Simulation summary

r²SCAN run on Co14Pt(100) surface (space group P42/mnm) finished: γ_surf = 2.25 J m-2
r2SCAN+rVV10 run on Al8Sb7N (space group C2) finished: formation energy per atom = -0.28 eV/atom
r²SCAN run on A15 Ta3Au, helium at an interstitial site finished: Eb of one added He atom = -3.22 eV, volume change on inserting one He atom = 5.5 Å³
r²SCAN run on Sr6Nb2O11(10-3) surface (space group P1) finished: γ_surf = 1.00 J m-2
HSE run on Ca4TeS3 (space group Pm-3m) finished: calculated lowest direct bandgap = 3.03 eV
HSE run on Y2Si2O7 (space group P21/m) finished: volume = 12.9 Å³/atom [experimental value: volume 12.79 Å³/atom (diffraction)]
r²SCAN run on Fe2Pt3Al (space group P4/mmm) finished: formation energy per atom = -0.58 eV/atom
GGA-PBEsol run on Zr2Fe3Ge (space group P63/mmc) finished: weighted surface energy of the Wulff shape = 2.478 J m-2, degree of flatness of the equilibrium particle shape = 1.06, elongation of the Wulff shape = 1, ECS sphericity = 0.98, formation energy ΔEf for a 5 nm crystallite = -0.228 eV/atom